Computed values

## In2GaAs3 [P3m1]
DFT-LDA results
volume: 26.0 Å3/atom

## BaSr [P-3m1]
HSE06 hybrid DFT results
volume: 62.8 Å3/atom

## CaCdAl8O14 [C2], +1.5% uniaxial strain along [010]
PET-OMat-S (machine-learned potential) results
volume: 12.8 Å3/atom

## Sr2CdO3 [P-3m1]
mBEEF results
volume: 16.0 Å3/atom

## ordered Ga2Te0.5S1.5Se [Cm]
HSE06 hybrid DFT results
volume: 27.5 Å3/atom

## Ca2CoPt3 [C2/m]
DFT (PBEsol) results
volume: 17.4 Å3/atom

## Br2 Pt1 Te1 [P2_1/m]
rev-vdW-DF2 results
volume: 29.2 Å3/atom

## Tl6WO12 [R-3]
DFT (PBEsol) results
volume: 13.6 Å3/atom

## tantalum nitride (Ta4N3) [I4/mmm]
r2SCAN+SOC results
volume: 11.7 Å3/atom

## akimotoite (MgSiO3) [R-3]
HSE06 hybrid DFT results
volume: 8.7 Å3/atom
observed: volume = 8.75 Å³/atom (diffraction)

## zinc-blende CdTe [F-43m], biaxially strained by +2% in the (111) plane
CHGNet 0.3.0+D3(BJ) (machine-learned potential) results
volume: 34.5 Å3/atom
observed: unstrained CdTe (F-43m): volume = 34.01 Å³/atom (diffraction)

## cobalt ruthenium tungsten silicide (Co4RuWSi4) [Cmmm]
MACE-MPA-0 (machine-learned potential) results
volume: 12.0 Å3/atom

## CsCl-type SrTe [Pm-3m]
AFQMC results
volume: 33.1 Å3/atom

## H2 Rb1 Si1 [C2]
N12-SX results
volume: 23.9 Å3/atom

## La-Tl-In compound La3TlIn [Imm2]
HSE06 hybrid DFT results
volume: 33.1 Å3/atom

## SrAg2Al3 [P6/mmm]
DFT-LDA results
volume: 19.1 Å3/atom

## HfWTi2Si4 [Pm]
AM05 results
volume: 14.7 Å3/atom

## molybdenum tungsten boride (MoWB) [Cmcm]
DFT (PBEsol) results
volume: 12.0 Å3/atom

## potassium lithium oxide (KLiO) [P4/nmm]
r2SCAN meta-GGA results
volume: 12.9 Å3/atom

## ordered Zr0.5Ti0.5N [P4/mmm]
DFT (PBEsol) results
volume: 10.7 Å3/atom

## titanium copper germanide (Ti2CuGe) [P4/mmm]
HSEsol results
volume: 14.3 Å3/atom

## HfTaGe4 [C2/m]
DFT-LDA results
volume: 16.3 Å3/atom

## ordered SrAgP0.5As0.5 [P-6m2], at p = 1 GPa
r2SCAN+D4 results
volume: 23.4 Å3/atom

## Hf-Au-Zn-Ga compound Hf3Au6Zn2Ga [Immm]
DFT (PBEsol) results
volume: 17.3 Å3/atom

## FeCo2Ga [Fm-3m], +2.4% biaxial strain in the (001) plane
PET-OMat-S (machine-learned potential) results
volume: 11.9 Å3/atom
observed: unstrained FeCo2Ga (Fm-3m): volume = 11.80 Å³/atom (diffraction)

## MnP-type NiGe, ε_[001] = +2%, uniaxial
DFT-LDA results
volume: 12.9 Å3/atom
observed: unstrained NiGe (Pnma): volume = 13.40 Å³/atom (diffraction)

## C5 Nb1 Si3 Ta1 [P3m1]
HISS+SOC results
volume: 11.7 Å3/atom

## Ir-Cu compound IrCu [I4_1/amd]
LAK results
volume: 13.5 Å3/atom

## La-Y-Bi compound LaYBi [Fmmm]
SevenNet-0 (machine-learned potential) results
volume: 31.2 Å3/atom

## scandium hafnium oxide (Sc2Hf2O7) [C2/m]
SevenNet-l3i5 (machine-learned potential) results
volume: 14.8 Å3/atom

## Be1 Hg3 Se2 Te2 [Cmm2]
PET-OMat-S (machine-learned potential) results
volume: 29.8 Å3/atom

## Al3 As2 Ga3 Sb4 [P3m1]
DFT (PBEsol) results
volume: 26.9 Å3/atom